Computed values

formula; space group; case; experimental value; functional; remark; calculated bandgap [eV]
ScPtNiGa; P63mc; (11-20) surface, 10.4 Å film; -; DFT-r2SCAN; -; 0.00
La3Li3Bi3Sb; #9; -; -; DFT-HSE06; -; 0.67
SrTiF6 (strontium hexafluorotitanate); -; (110) thin film, roughly 9 angstroms thick, using the ordered phase's crystallographic axes, outermost fluorine atoms replaced by hydrogen; -; DFT-HSE06; -; 0.97
BN (boron nitride); #42; -; BN (hexagonal, P63/mmc): band gap 5.8 eV (298 K); DFT-HSE06; -; 4.64
MgPb2SnSe4(010) slab; #12; film 4.2 angstroms in thickness; -; HSE12; -; 2.65
Y2MnGa3; #194; -; -; DFT-r2SCAN; -; 0.00
Si4CGe3; #121; -; -; SG4; doubtful: the gap is so narrow that the bands may be crossed or inverted; 0.07
TaMo6; R-3; (11-20) surface, 17.6 Å film; -; DFT-r2SCAN; -; 0.00
KInGe2O6(001) slab; #15; film 10.9 angstroms in thickness; -; HISS; -; 4.03
V5MnRu4(110) slab; #123; film 8.3 angstroms in thickness; -; DFT-HSE06; -; 0.00
HoAu2; I4/mmm; (001) surface, 9.0 Å film; -; DFT-HSE06; -; 0.00
Ti4NbN4(100) slab; #87; film 13.3 angstroms in thickness; -; DFT-HSE06; -; 0.00
KInTe2; I4/mcm; (100) surface, 8.6 Å film; -; HISS+SOC; -; 2.46
HRhS2; #31; 2D sheet, 2L; -; HSE06+D3; -; 1.59
ZnMoO4; P2/c; -; band gap 3.17 eV (powder, diffuse reflectance); LAK; -; 2.79
Sr3CaSn2O8; Amm2; -; -; DFT-HSE06; -; 4.52
Pb3Sn2SSe4(100) slab; #139; film 6.4 angstroms in thickness; -; DFT (LDA); -; 0.00
D024 ZrPd3; P63/mmc; -; -; HISS; -; 0.00
WMo4Al; #2; -; -; HISS; -; 0.00
Ba2AuCuAs2; P-6m2; (11-20) surface, 4.4 Å film; -; DFT-PBEsol; -; 0.78
HfZrS4; C2/c; -; -; r2SCAN+D3(BJ); -; 1.24
Ca2Mg3Y; P4/mmm; (110) surface, 5.4 Å film; -; DFT-HSE06; -; 0.00
Ca2AuO2Cl; #166; -; -; DD-RSH-CAM; -; 5.09
La5Ag3(110) slab; #123; film 8.0 angstroms in thickness; -; DFT-HSE06; -; 0.00
Sn2As2STe4; #12; -; -; GW (G0W0 from PBE); -; 0.25
KTiPSe5; C2/m; -; -; HISS; -; 2.15
ZrSnPtS6; #8; -; -; r2SCANh; -; 1.92
Ru2PtCuAl2(010) slab; #65; film 12.6 angstroms in thickness; -; HISS+SOC; -; 0.00
TiIrO4(110) slab; #109; film 6.9 angstroms in thickness; -; DFT-HSE06; -; 0.00
La4InGa3(11-20) slab; #166; film 5.3 angstroms in thickness; -; DFT-HSE06; -; 0.00
CaOCl; C2/m; -; -; vdW-DF-C09; -; 2.58
RhCo2Ni2Al5; #123; -; -; PBEsol+DMFT; -; 0.00